Calculated properties

Compound	Space group	Functional	Mean atomic volume [Å³/atom]	lab value
parahopeite (Zn3(PO4)2·4H2O)	-	DFT (r2SCAN)	9.2	Zn3P2H8O12 (Pnma): volume 9.72 Å³/atom (diffraction)
Mn3V3Se8	R-3m	DFT (r2SCAN)	21.9	-
PdIrRh6	C2/m, no. 12	DFT (r2SCAN)	13.9	-
Al3RhY3Ge2	P-62m, no. 189	DFT (r2SCAN)	19.6	-
LaBaO2I	P21/m, no. 11	r2SCAN+rVV10	27.5	-
In2Ag4Ca	R-3m, no. 166	DFT (r2SCAN)	21.9	-
Ni3CaSi2	P6/mmm, no. 191	DFT (r2SCAN)	13.8	-
Ga5Zn4Ag	C2/m, no. 12	DFT (r2SCAN)	16.7	-